First-principles data

intermetallic Co3Sn4 [R-3m, No. 166] by LDA => atomic volume 17.2 Å³/atom
scandium titanium tin oxide (Sc2Ti2Sn2O) [I4/mmm, No. 139], (100) facet, 4.1 Å film by PBEsol+DMFT => largest persistent d-electron local moment in the paramagnet 0.792 Bohr magnetons, highest instantaneous on-site magnetic moment of the d electrons 1.792 Bohr magnetons
strontium rhodium cobalt silicide (SrRhCoSi2) [I-4m2, No. 119], Sn-on-Si substitution (Sn_Si), 1 in 10 by r2SCAN+rVV10 => density of states N(E) averaged over approximately EF ± 0.4 eV 0.395 states/eV per atom
intermetallic VPt4Pd2 [C2/m, No. 12], neutral Pd-on-Pt antisite defect (Pd_Pt) (next to 4 Pd, 6 Pt and 2 V), 28-atom cell by SG4 => density of states N(E) averaged over approximately EF ± 0.4 eV 1.041 states/eV per atom
Ti8N4O [P-4m2, No. 115] by r2SCAN => length of lattice vector a 4.191 Å, lattice constant c 8.518 Å
Hg3S2Se [Cm, No. 8], neutral Se vacancy (V_Se), 36-atom cell, from the pure elements by r2SCAN => energy of formation 1.53 eV
rutile NiF2 [P4_2/mnm, No. 136], Cu-on-Ni substitution (Cu_Ni), 1 in 8 by RS-DDH => calculated electronic gap between occupied and empty levels 4.367 eV, net spin magnetization integrated over the cell 1 Bohr magnetons, maximum local spin moment 1.788 Bohr magnetons
SrCa2MgAu4 [R-3m], (10-10) surface, 5.7 Å film by HSE06 => calculated Eg 0.00 eV
W2Mo3S6Se4 [Cm, No. 8] by r2SCAN+D3(BJ) (remark: doubtful) => electron band mass 0.68 m₀
RhSb3Se4S4 [C2/m] by rev-vdW-DF2 => calculated Eg 0.00 eV
Al, (10-11) film, about 11 Å thick by r2SCAN => density of states N(E) averaged over approximately EF ± 0.2 eV 0.456 states/eV per atom
intermetallic CrNi14Cu [P4/mmm, No. 123], neutral N interstitial (N_i), 32-atom cell by PBEsol => density of states N(E) averaged over approximately EF ± 0.4 eV 1.464 states/eV per atom, spin polarisation in the vicinity of the Fermi level -32.98 %, net spin magnetization integrated over the cell 11.22 Bohr magnetons, maximum local spin moment 0.738 Bohr magnetons
zircon-type ScAsO4 by PBEsol => single-crystal elastic constant C33 360.7 GPa, single-crystal elastic constant C44 82.29 GPa, Hill-averaged Poisson ratio 0.300, polycrystalline longitudinal sound velocity 7.582 km s⁻¹, vt (polycrystal) 4.051 km s⁻¹, Debye temperature ΘD from the average sound velocity 594.4 K
ScSe [P63/mmc], neutral Sc vacancy, 32-atom cell, Sc-rich by PBEsol (remark: doubtful) => energy of formation 1.19 eV
Sb2SeTe2 [P-1, No. 2], sheet, 1 layer by MGGAC => calculated lowest direct bandgap 1.228 eV [experiment: bulk Sb2SeTe2 (alloy, R-3m): band gap 0.24 eV (300 K, infrared transmission)]
MnGaGe [P4/nmm], Au substituting for Ga, 1 in 8 by BLYP => density of states N(E) averaged over approximately EF ± 0.4 eV 0.539 states/eV per atom, spin polarisation in the vicinity of the Fermi level -22.88 %, net spin magnetization integrated over the cell 15.13 Bohr magnetons, maximum local spin moment 1.962 Bohr magnetons
LiScPdSn [F-43m] by PBEsol => atomic volume 16.7 Å³/atom
FeAl6Si2 [P-62m] by HSE06 => density of states N(E) averaged over approximately EF ± 0.2 eV 0.236 states/eV per atom
In2Ga2SeTe3 [P3m1], neutral Te vacancy (site 1 of 3), 32-atom cell, from the pure elements by MS1 (remark: doubtful: it includes the strain energy of another functional's geometry) => energy of formation 2.02 eV
tungsten silicide (W2Si) [I4/mcm, No. 140], neutral W vacancy (V_W), 24-atom cell, Si-rich by MS-PBEl (remark: doubtful: it includes the strain energy of another functional's geometry) => energy of formation 1.79 eV
Hf2AgCu [P4mm], (110) surface, 11.7 Å film by PBEsol => surface formation energy 1.87 J/m^2
intermetallic Mg12Zn2In3Ga [P-6, No. 174] by vdW-DF-C09 (remark: doubtful: it includes the strain energy of another functional's geometry) => enthalpy of mixing ΔH_mix from the P-62m end members Mg6ZnGa2 and Mg6ZnIn2 0.024 meV atom⁻¹
W4Se3Te5 [P3m1, No. 156], As-on-Te substitution (As_Te) (site 3 of 5), 1 in 15 by r2SCAN (remark: doubtful: it includes the strain energy of another functional's geometry) => ΔE_sub 0.53 eV
cesium rubidium thallium iodide (CsRbTl2I4) [P2/m, No. 10], Hg-on-Tl substitution (Hg_Tl) (site 1 of 2), 1 in 8 by r2SCAN+rVV10 => ΔE_sub 1.81 eV